First-principles data

[r²SCAN shifted to the HSE06 gap] γ-trilithium phosphate: refractive index at long wavelengths = 1.55, electronic permittivity = 2.41, refractive index at 589 nm = 1.56, birefringence at long wavelengths = 0.002, birefringence at 589 nm = 0.002, Abbe number = 86; vs expt.: refractive index = 1.56 (powder, at 589 nm, greatest principal value, grain immersion in white light)
[r2SCAN meta-GGA] Y3Hf3TaN8 (space group R-3m): shear modulus = 151 GPa, Young's modulus = 364 GPa, Poisson ratio = 0.21, density = 9.13 g/cm³, hydrostatic bulk modulus = 208 GPa, universal anisotropy index = 0.04
[r2SCAN meta-GGA] intermetallic TaPd₆Au (space group P4/mmm): unscreened plasma energy of free electrons = 4.63 eV, least unscreened plasma energy over polarisations = 3.60 eV, lowest plasmon = 21.69 eV, sunlight absorbed by an opaque piece = 39 %, daylight through a 10 nm film = 11 %, width of hyperbolic range = 0.00 eV
[r2SCAN meta-GGA] RbK₃(TeO₃)₂ (space group P321): electron density of states mass = 1.8 m_e, effective density of conduction states at 300 K = 6e+19 per cm³, distance to the next conduction band = 0.84 eV, hole mass = 6.8 m_e, hole density of states mass = 5.4 m_e, effective density of valence states at 300 K = 3.1e+20 per cm³